{"formula": "1T-hafnium ditelluride", "case": "Zn_Hf, 1/9 substitution", "xc": "r2SCAN", "remark": "doubtful: it includes the strain energy of another functional's geometry", "substitution energy [eV]": 3.32}
{"formula": "BaTi4O6", "sg": "P4/mmm", "case": "neutral Ti vacancy (5-fold site), 33-atom cell, from the pure elements", "xc": "SOGGA11", "remark": "doubtful: it includes the strain energy of another functional's geometry", "formation enthalpy [eV]": 2.98}
{"formula": "MgRhZn", "case": "(001)-cut slab, film thickness ~14 Å, plane indexed on the ordered lattice, Ag replacing the outermost Mg atoms", "xc": "PBEsol", "work function Φ [eV]": 4.99}
{"formula": "NaBa3Ru2O9", "sg": "P-3m1, No. 164", "case": "neutral Na_i, 30-atom host supercell", "xc": "r2SCAN", "N(E) within ~0.4 eV of EF [states/eV per atom]": 0.580}
{"formula": "LuAgTe2", "sg": "P-3m1, No. 164", "xc": "HSE12s", "calculated min. direct gap [eV]": 2.159}
{"formula": "tungsten diarsenide", "sg": "C2/m, No. 12", "case": "Ru_W, 1/12 substitution", "xc": "r2SCAN+SOC", "N(E) within ~0.4 eV of EF [states/eV per atom]": 0.362}
{"formula": "LaRu2SiAs(100) slab", "sg": "I4mm, No. 107", "case": "film thickness 10.5 Å", "xc": "r2SCAN+SOC", "work function Φ [eV]": 4.04}
{"formula": "diphosphorus triselenide", "sg": "P2_1/c, No. 14", "xc": "r2SCAN+D3(BJ)", "direction-averaged hole mass mh (harmonic mean) [m₀]": 1.114}
{"formula": "OsRuP4(110) slab", "sg": "P2/m, No. 10", "case": "film thickness 5.0 Å", "xc": "vdW-DF-cx", "conduction band minimum below the vacuum level [eV]": 4.66}
{"formula": "CoPt2Ni(110) slab", "sg": "Pmm2, No. 25", "case": "film thickness 6.5 Å", "xc": "r2SCAN", "net magnetization [μB/atom]": 0.96}
{"formula": "Cd2ZnTe3(010) slab", "sg": "Cc, No. 9", "case": "film thickness 13.5 Å", "xc": "PET-OMat-S+D3(BJ) (machine-learned potential)", "specific surface energy [J/m2]": 0.39}
{"formula": "ScHfRuNi", "sg": "F-43m, No. 216", "case": "Au_Ru, 1/8 substitution", "xc": "MACE-MPA-0 (machine-learned potential)", "substitution energy [eV]": 0.44}
{"formula": "Ba2BiNbO6", "sg": "C2/c, No. 15", "xc": "vdW-DF", "calculated largest eigenvalue gap in the neighborhood of the Fermi level [eV]": 2.330, "calculated E_LUMO − E_HOMO [eV]": 2.330, "lab value": "Ba2BiNbO6 (double perovskite, R-3): band gap 2.8 eV (film, 300 K, UV-vis-NIR absorption)"}
{"formula": "Ta3Pt", "sg": "Pm-3n", "xc": "r2SCAN", "ρ_calc [g cm⁻³]": 17.74, "average nearest-neighbor distance [Å]": 2.661, "a-axis length [Å]": 5.169, "mean Ta–neighbor distance (14 nearest neighbors) [Å]": 3.004}
{"formula": "TiIrCuAl", "sg": "F-43m, No. 216", "case": "Ni_Ir, 1/8 substitution", "xc": "HSE06", "remark": "doubtful: it includes the strain energy of another functional's geometry", "substitution energy [eV]": 1.14}
{"formula": "Ag2Ga3Sn3", "sg": "C222, No. 21", "xc": "HSEsol", "remark": "doubtful: it relaxed to a cell whose proportions differ from the given one's by over 8%", "N(E) within ~0.4 eV of EF [states/eV per atom]": 0.332}
{"formula": "RuTeSe", "sg": "P2/m", "xc": "PBEsol+DMFT", "maximum long-time d-shell magnetic moment in the paramagnetic phase [μ_B]": 0.019, "largest instantaneous d-shell magnetic moment [μ_B]": 1.364}
{"formula": "La3IrNi2Zn3", "case": "(10-10)-cut slab, film thickness ~12 Å, plane indexed on the ordered lattice, Pr replacing the outermost La atoms", "xc": "PBEsol", "work function Φ [eV]": 2.80}
{"formula": "Li2HgSiSe4", "sg": "I-42m, No. 121", "xc": "EV93", "electron band mass [m₀]": 0.21}
{"formula": "Sc4Hf4CoIr3Cu4", "sg": "P-43m, No. 215", "xc": "PBEsol", "formation energy from the elements [eV atom⁻¹]": -0.55}
{"formula": "YNiIn2", "sg": "Cmcm", "case": "(001) surface, 3.6 Å film", "xc": "LDA", "remark": "doubtful: it includes the strain energy of another functional's geometry", "specific surface energy [J/m2]": 1.54}
{"formula": "Ti2SbS", "sg": "R3m, No. 160", "xc": "LDA", "N(E) within ~0.4 eV of EF [states/eV per atom]": 0.694}
{"formula": "palladium(II) selenide", "sg": "P4_2/mmc, No. 131", "xc": "LDA", "remark": "doubtful: it includes the strain energy of another functional's geometry", "formation energy from the elements [eV atom⁻¹]": -0.25}
{"formula": "TiTa5Ni2", "sg": "P-4m2", "xc": "EAM (force field)", "volume per atom [A^3/atom]": 16.5}
{"formula": "WRh3", "sg": "Pmmn", "case": "(001) surface, 4.7 Å film", "xc": "HSE06", "N(E) within ~0.2 eV of EF [states/eV per atom]": 0.897}
{"formula": "BaPt2Sb2", "sg": "C2/m", "xc": "PBEsol", "N(E) within ~0.4 eV of EF [states/eV per atom]": 0.502}
{"formula": "Pd3PtSn8", "sg": "Pm-3m, No. 221", "xc": "PBEsol", "bulk modulus K [GPa]": 95}
{"formula": "TaMo3Se4Te4", "sg": "P1, No. 1", "case": "neutral Te_i, 24-atom host supercell", "xc": "r2SCAN+rVV10", "remark": "doubtful: the cells may differ in a second way, such as a distortion that only some of them made, so their differences needn't come from the stated change", "N(E) within ~0.4 eV of EF [states/eV per atom]": 0.233}
{"formula": "Mg3MoN3", "sg": "Cmcm, No. 63", "xc": "PBEsol", "calculated Eg [eV]": 0.00}
{"formula": "CuSe2Cl", "sg": "P2_1/c, No. 14", "case": "atomically thin sheet, 2-layer", "xc": "PBEsol+D3", "conduction band minimum below the vacuum level [eV]": 4.87}
{"formula": "TaWIr3Co3", "sg": "Amm2, No. 38", "xc": "r2SCAN", "a-axis length [Å]": 4.281, "lattice constant b [Å]": 5.394, "c-axis length [Å]": 9.176}
{"formula": "Ti4RuAg", "sg": "P4/mmm, No. 123", "xc": "PET-OMAD-S (machine-learned potential)", "remark": "without LO-TO splitting", "highest optical phonon frequency at Γ [cm⁻¹]": 324}